First-principles data

r2SCAN+U gives a random substitutional alloy of Ni₁.₅Fe₀.₅GeO₄ (space group Fd3̄m, no. 227) a formation energy per atom of -1.6 eV/atom. DFT (r2SCAN) predicts that a random substitutional alloy of Cu₃Sb₀.₁₂₅As₀.₈₇₅S₄ (space group I4̄2m, no. 121) has a formation energy per atom of -0.3 eV/atom. r2SCAN+rVV10 predicts that Tl₂TaCl₆ (space group C2/m, no. 12) has a formation energy per atom of -1.5 eV/atom. r2SCAN+rVV10 gives a random substitutional alloy of ZrS₁.₈₇₂O₀.₁₂₈ (space group P3̄m1, no. 164) a formation energy per atom of -1.9 eV/atom. r2SCAN+U predicts that quadruple perovskite LaMn₇O₁₂ (space group C2/m, no. 12) has a formation energy per atom of -2.3 eV/atom. DFT (r2SCAN) predicts that a random alloy of Ca0.25Y0.75Mo6S8 (space group R-3) has a formation energy per atom of -1.1 eV/atom. DFT (r2SCAN) gives double perovskite Ba2YSbO6 (space group Fm-3m) a formation energy per atom of -3.0 eV/atom. r2SCAN+rVV10 predicts that a random alloy of Ge0.375Sn0.625Se (space group Pnma) has a formation energy per atom of -0.4 eV/atom. DFT (r2SCAN) predicts that Ag2ZnSnS4 (space group I-42m) has a formation energy per atom of -0.5 eV/atom. r2SCAN+U gives hedenbergite (CaFeSi₂O₆) a formation energy per atom of -2.9 eV/atom. As measured, it has a formation enthalpy of -2843.4 kJ/mol (hedenbergite, 298.15 K). r2SCAN+rVV10 gives a random substitutional alloy of CdSnAs₀.₅P₁.₅ (space group I4̄2d, no. 122) a formation energy per atom of -0.2 eV/atom. DFT (r2SCAN) gives Sr4MgFe3O12 (space group Im-3m) a formation energy per atom of -2.3 eV/atom. r2SCAN+U gives a random alloy of BaCr0.25Co0.75P2O7 (space group P-1) a formation energy per atom of -2.7 eV/atom. r2SCAN+rVV10 gives a random substitutional alloy of Cu₂HgSnTe₃S (space group I4̄2m, no. 121) a formation energy per atom of -0.2 eV/atom. DFT (r2SCAN) predicts that Cr₃Co (space group Pm3̄n, no. 223) has a formation energy per atom of 0.3 eV/atom. DFT (r2SCAN) predicts that Al4CO4 (space group Cmc21) has a formation energy per atom of -2.5 eV/atom. Experimentally, it has a formation enthalpy of -2303 kJ/mol (powder, 298.15 K, vapour pressure measurements). DFT (r2SCAN) predicts that a random substitutional alloy of AgCuCdGeS₄ (space group Pmn2₁, no. 31) has a formation energy per atom of -0.5 eV/atom. r2SCAN+U gives wolframite-type NiMoO₄ a formation energy per atom of -1.7 eV/atom. Experiment gives NiMoO4 (C2/m) a formation enthalpy of -251.3 kcal/mol (298 K). DFT (r2SCAN) gives YZr4N4 (space group I4/m) a formation energy per atom of -1.7 eV/atom. r2SCAN+rVV10 predicts that BaAu₂Bi₄ (space group Cmmm, no. 65) has a formation energy per atom of -0.3 eV/atom. r2SCAN+rVV10 gives Ba2NiRhSi2 (space group P-4m2) a formation energy per atom of -0.6 eV/atom. DFT (r2SCAN) predicts that rock-salt YbS (space group Fm-3m) has a formation energy per atom of -2.5 eV/atom. In experiments on it, the formation enthalpy is -97.9 kcal/mol (298 K). DFT (r2SCAN) gives a random substitutional alloy of RuSi₀.₂₅Ge₀.₇₅ (space group P2₁3, no. 198) a formation energy per atom of -0.4 eV/atom.